Computed values

We ran LDA on S8TiVZr2 in #164 (pressure: 2 GPa) and found that its max. atomic spin moment m_s is 1.014 μ_B.
When HO2Sm in #11 is calculated with r2SCAN, the max. atomic spin moment m_s is 4.845 μ_B.
We ran HSE06 on lanthanum cobaltite (LaCoO3) in #74 and found that its max. atomic spin moment m_s is 0.040 μ_B.
When BrCa2CrO3 in #129 is calculated with HSE06+D3(BJ) (remark: not the ground state), the max. atomic spin moment m_s is 2.497 μ_B.
When CoF6Sr in #166 is calculated with r2SCAN, the max. atomic spin moment m_s is 3.471 μ_B.
When AuCoNa2O4 in #6 ((100) biaxial strain, ε = +2%) is calculated with HSE06, the max. atomic spin moment m_s is 1.791 μ_B.
As measured, MnGa2Se4 (I-4) has an ordered moment of 4.8 μB (for Mn, neutron powder diffraction at 4.2 and 3 K). We ran WC on defect chalcopyrite manganese gallium selenide and found that its max. atomic spin moment m_s is 4.192 μ_B.
When K2VCl3F in Immm (spins ferromagnetic) is calculated with optB88-vdW, the max. atomic spin moment m_s is 2.699 μ_B.
We ran LDA on FeIr2 in #12 (spin spiral with a rotation angle of 120°) and found that its max. atomic spin moment m_s is 1.238 μ_B.
We ran PBEsol on MnNa2Se4Sn in #82 (uniaxial strain ∥ [001]: +2.4%, transverse dimensions constant) and found that its max. atomic spin moment m_s is 4.115 μ_B, its total energy per atom referenced to zero strain is 0.753 meV atom⁻¹ and its uniaxial tensile stress (negative in compression) is 0.420 GPa.
When Cl5MoORb2 in #107 (+2% biaxial strain in (110), no Poisson relaxation) is calculated with HSE06, the max. atomic spin moment m_s is 0.388 μ_B.
We ran PBEsol on CrH6Na3 in #12 ((001) biaxial strain, ε = -1%) and found that its max. atomic spin moment m_s is 2.639 μ_B, its median energy of optical transitions is 6.021 eV, its total energy per atom referenced to zero strain is 0.667 meV atom⁻¹ and its direction-averaged in-plane stress σ_ip (positive for tension) is -0.661 GPa.
We ran r2SCAN on chromium(II) oxide (CrO) in #131 (-2.4% biaxial strain in (001), no Poisson relaxation) and found that its max. atomic spin moment m_s is 3.343 μ_B, its total energy per atom referenced to zero strain is 13.28 meV atom⁻¹ and its direction-averaged in-plane stress σ_ip (positive for tension) is -7.434 GPa.
We ran PBEsol on F6MnPbZn in #149 and found that its max. atomic spin moment m_s is 4.536 μ_B, its E_MCA (positive: easy axis, negative: easy plane) is -0.009 meV atom⁻¹, its magnetocrystalline anisotropy energy density (positive for an easy axis) is -0.099 MJ/m³ and its orbital contribution to the magnetic moment of the most magnetic element is 0.001 μ_B.
We ran PBEsol on F2OPu2S in #115 (P-4m2 chemical order, 67% hetero-pairs) and found that its max. atomic spin moment m_s is 4.468 μ_B and its total energy minus that of the P-4m2 configuration in which 33% of pairs are unlike is -107.4 meV atom⁻¹.
When CCoSc in #131 (alternating spin-up and spin-down (110) planes) is calculated with WC (remark: doubtful), the max. atomic spin moment m_s is 0.439 μ_B.
We ran r2SCAN on O6RuSrTe in #149 ((0001) biaxial strain, ε = -0.75%) and found that its max. atomic spin moment m_s is 1.294 μ_B, its total energy per atom referenced to zero strain is 1.469 meV atom⁻¹ and its direction-averaged in-plane stress σ_ip (positive for tension) is -2.221 GPa.
We ran PBEsol on Cr2O8Sr3 in #166 ([0001] axis strained uniaxially by +0.75%) (remark: doubtful: differences from other cells or methods may come from unequal k-meshes, smearings or other settings) and found that its max. atomic spin moment m_s is 0.720 μ_B.
We ran PBEsol0 on BaNiO8Te2 in #148 (spin spiral with a rotation angle of 120°) and found that its max. atomic spin moment m_s is 1.682 μ_B and its ΔE with respect to the FM-start solution is 0.494 meV per Ni atom.
We ran PBEsol on F6FeNi in #148 and found that its max. atomic spin moment m_s is 3.724 μ_B.
When silver chromium thiophosphate (AgCrP2S6) in #13 ([001] axis strained uniaxially by +2.4%) is calculated with HSE06 (remark: not the ground state), the max. atomic spin moment m_s is 2.921 μ_B.
Experiment gives MnS2 (Pa-3) an ordered moment of 5 μB (for Mn, 4.2 K). When manganese disulfide (MnS2) in #186 (ferromagnetic alignment) is calculated with MS-PBEl, the max. atomic spin moment m_s is 2.971 μ_B.
When In2MnZnF6 in Fm-3m (-1% uniaxial strain along [110]) is calculated with HSE06, the max. atomic spin moment m_s is 4.445 μ_B.
When CoNbO3 in #148 is calculated with PBEsol (remark: not the ground state), the max. atomic spin moment m_s is 1.958 μ_B.